Computed values

In the lab, unstrained GaN (wurtzite, P63mc) shows a band gap of 3.4 eV (optical). With RPBE, we obtain for wurtzite GaN (space group P63mc) (+1.5% uniaxial strain along [11-20]) a theoretical smallest direct gap of 1.542 eV.